TaMoN in P4/nmm by r²SCAN → unit cell dimension a 3.081 angstrom, length of lattice vector c 7.829 angstrom, crystal density 13.00 g/cm^3, mean distance to the closest neighbouring atom 2.196 angstrom, mean nearest-neighbour distance of Mo 2.192 angstrom [expt.: a = 3.081, c = 7.8 Å (diffraction)]
Co2GaAl in Fm-3m by LDA → N(E) within ~0.2 eV of E_F 0.602 states/eV per atom, average Fermi velocity 2.848 10⁵ m/s
orthorhombic Zn₆S₅Se in C222, Oᵢ (q = 0), 24-atom cell by PBEsol → theoretical largest spacing between adjacent energy levels near the Fermi level 1.733 eV, theoretical energy separation between the highest filled and lowest empty states 1.733 eV
monoclinic Sc₄SbTeSe₂ in P2/m by r²SCAN → formation energy from the elements -1.52 eV atom⁻¹
tetragonal Ti₂Co₂Cu in P4/mbm, (100) surface plane, 13.3 Å film by r²SCAN+rVV10 → N(E) within ~0.2 eV of E_F 0.794 states/eV per atom
rhombohedral Zr₄P₃S in R3̄m by r²SCAN → unit cell dimension a 3.732 angstrom, length of lattice vector c 36.89 angstrom
hexagonal Ba₄MgAg₂ in P6₃/mmc, Cu_Ag, 1 in 12 by BLYP → N(E) within ~0.4 eV of E_F 0.918 states/eV per atom
orthorhombic SrIrIn₂Ga₂ in Pmma, (001) surface plane, 14.5 Å film by PET-OMat-S (machine-learned potential) → specific surface energy 0.57 J/m²
triclinic RbSb₂Se₄ in P1̄, (001) surface plane, 9.3 Å film by r²SCAN+D3(BJ)-ATM (remark: doubtful: it includes the strain energy of another functional's geometry) → specific surface energy 0.28 J/m²
orthorhombic MgCd₂STe₂ in Imm2, (010) surface plane, 19.9 Å film by r²SCAN+D4+SOC → E_vac − E_VBM 5.68 eV
V4N2PAs in P-6m2, (11-20) surface, 6.0 Å film by PBEsol → specific surface energy 1.97 J/m²
trigonal La₂Cu₆P₃ in P31m, Laᵢ (q = 0), 33-atom cell, from the pure elements by r²SCAN+D3(BJ)-ATM+SOC (remark: doubtful: it includes the strain energy of another functional's geometry) → formation energy 3.29 eV